DFT results

When B₄SbP₃ in No. 215 (+3% biaxial strain in the (110) plane) is calculated with PBE+D3(BJ), the computed minimum direct band gap is 0.720 eV.

We ran DFT (PBEsol) on YBa2Cu3O7 in Pmmm and found that its volume is 13 Å3/atom. Measurements on it find a volume of 13.24 Å³/atom (diffraction).

When Ge2In2O5 in P-3m1 is calculated with r2SCAN meta-GGA, the computed minimum direct band gap is 0.674 eV.

When CaHgZnO₃ in No. 8 (at 8 GPa) is calculated with RPBE (remark: doubtful), the N(E) within ~0.2 eV of E_F is 0.024 states/eV per atom.

When SiGe in No. 156 (-1% biaxial strain in the (10-10) plane) is calculated with DFT (PBEsol) (remark: without LO-TO splitting), the highest optical phonon frequency at Γ is 484 cm-1. Experimentally, Si0.5Ge0.5 (diamond-type random alloy, Fd-3m) has a highest zone-centre phonon of 490 cm⁻¹ (film, 300 K, Raman scattering).

We ran DFT (PBEsol) on VCo2NiSi2 in Pmn21 and found that its N(E) within ~0.4 eV of E_F is 0.948 states/eV per atom.

We ran MACE-MPA-0 (machine-learned potential) on β-LiAl in Fd-3m (-2% biaxial strain in the (111) plane) and found that its E(ε) − E(0) is 5.523 meV atom⁻¹ and its average in-plane stress (tensile positive) is -2.887 GPa.

We ran MACE-MPA-0 (machine-learned potential) on SrPbZrTiO₆ in No. 99 (+3% uniaxial strain along [001]) and found that its E(ε) − E(0) is 1.948 meV atom⁻¹ and its σ (uniaxial, tension positive) is 1.314 GPa.

We ran MACE-MPA-0 (machine-learned potential) on half-Heusler TiRuSb in No. 216 and found that its volume is 19 Å3/atom.

We ran SevenNet-l3i5 (machine-learned potential) on Ni₄GeSi₃ in No. 146 (+1% biaxial strain in the (0001) plane) and found that its E(ε) − E(0) is 0.893 meV atom⁻¹ and its average in-plane stress (tensile positive) is 1.166 GPa.

When Hf₄ZrSe₁₀ in No. 164 (-2.4% biaxial strain in the (0001) plane) is calculated with r²SCAN+D3(BJ), the E(ε) − E(0) is 14.37 meV atom⁻¹ and the average in-plane stress (tensile positive) is -3.889 GPa.

When Mg₃Zn₂CdS₃Se₃ in No. 157 (+1.2% uniaxial strain along [0001]) is calculated with DFT (PBEsol), the volume is 24 Å3/atom.

We ran HSE06@PBE on HfZr₂GeO₈ in No. 115 (at 16 GPa) and found that its computed E_gap is 2.8 eV.

We ran r2SCAN meta-GGA on MgLu in Pm-3m (on the lattice of MgLa) and found that its N(E) within ~0.2 eV of E_F is 0.944 states/eV per atom and its Fermi-surface average of v_F is 5.170 10⁵ m/s.

We ran MACE-MPA-0 (machine-learned potential) on MgLaLuSe₄ in No. 107 (remark: without LO-TO splitting) and found that its highest optical phonon frequency at Γ is 382 cm-1.

When Na₂TaNbO₆ in No. 123 is calculated with r2SCAN meta-GGA, the E_form is -2.8 eV/atom.

When a two-dimensional crystal of SnGe₂TeS₂Se₃ (on the lattice of SnPt2TeS2Se3) is calculated with DFT (PBEsol), the N(E) within ~0.2 eV of E_F is 0.209 states/eV per atom.

We ran DFT (PBE) on Mn₃GaN in No. 221 (spins alternating (111) planes) and found that its N(E) within ~0.4 eV of E_F is 0.756 states/eV per atom and its largest local magnetic moment (spin contribution) is 1.290 Bohr magnetons. In the lab, Mn3GaN (cubic, Pm-3m) shows an ordered moment of 2.34 μB (for Mn, 4.2 K).

When AuCu₂I₃ in No. 156 (+2.4% uniaxial strain along [11-20]) is calculated with GLLB-SC, the reciprocal of the direction-averaged inverse hole effective mass is 0.438 m_0.

We ran PET-OMAD-S (machine-learned potential) on GeSi₂N₄ in No. 9 and found that its volume is 10 Å3/atom.

We ran DFT (PBE) on Ti4CN3 in P4/mmm and found that its lattice parameter a is 3.018 Å, its lattice parameter c is 8.546 Å, its crystallographic density D_x is 5.238 g cm⁻³, its nearest-neighbor distance averaged over all atoms is 2.121 Å, its shortest N–neighbor distance in the first coordination shell is 2.119 Å and its longest center-to-vertex distance in the N coordination polyhedron is 2.158 Å.

We ran DFT (PBEsol) on rutile TiO₂ (-1.2% biaxial strain in the (100) plane) (remark: without LO-TO splitting) and found that its highest optical phonon frequency at Γ is 801 cm-1. Measurements on unstrained TiO2 (rutile, P42/mnm) find a highest zone-centre phonon of 826 cm⁻¹ (B2g, highest Raman-active mode).

When Sr₂HfRuO₆ in No. 87 is calculated with MACE-MPA-0 (machine-learned potential), the E_form is -2.7 eV/atom.

We ran DFT (PBEsol) on Si₃C₂Ge in No. 156 (at 6 GPa) and found that its crystallographic density D_x is 4.022 g cm⁻³, its shortest Si–neighbor distance in the first coordination shell is 1.847 Å and its (V − V_0)/V_0 is -3.949 %.

When NiCo₂Se₄ in No. 227 is calculated with DFT (PBEsol), the volume is 16 Å3/atom.

When SnGe₂Se₃ in No. 12 is calculated with MACE-MPA-0 (machine-learned potential), the E_form is -0.3 eV/atom.

When simple cubic As is calculated with LDA (VWN) (remark: doubtful), the N(E) within ~0.2 eV of E_F is 0.406 states/eV per atom.

When MgSiN₂ in No. 160 is calculated with PBE+D3(BJ), the C33 is 347.6 GPa, the C44 is 45.96 GPa, the Hill-averaged Poisson ratio is 0.290, the longitudinal acoustic velocity (polycrystalline average) is 9.042 km s⁻¹, the polycrystalline shear wave velocity is 4.920 km s⁻¹ and the Debye temperature from elastic constants is 736.6 K. Experimentally, MgSiN2 (Pna21) has a Poisson's ratio of 0.246 (powder), a longitudinal speed of sound of 10.33 km/s (polycrystal), a transverse speed of sound of 5.99 km/s (polycrystal) and a Debye temperature of 900 K (polycrystal, from elastic constants).

When Mg4Sn3SiN8 in P3m1 is calculated with DFT (PBE), the lattice parameter a is 6.737 Å, the lattice parameter c is 5.496 Å, the crystallographic density D_x is 4.562 g cm⁻³ and the nearest-neighbor distance averaged over all atoms is 1.956 Å.

We ran PBE+D3(BJ) on MgSn₃O₄ in No. 8 (-1.2% uniaxial strain along [001]) and found that its lowest optical phonon frequency at Γ (imaginary shown as negative) is 32.67 cm-1.

When Cd₂Bi₂S₄IBr in No. 8 (+1.2% biaxial strain in the (001) plane) is calculated with PET-OMAD-S (machine-learned potential), the E(ε) − E(0) is 1.411 meV atom⁻¹ and the average in-plane stress (tensile positive) is 0.745 GPa.

When La₅AgPb₃ in No. 193 (+0.8% biaxial strain in the (10-10) plane) is calculated with PBE+D3(BJ), the computed E_gap is 0.0 eV.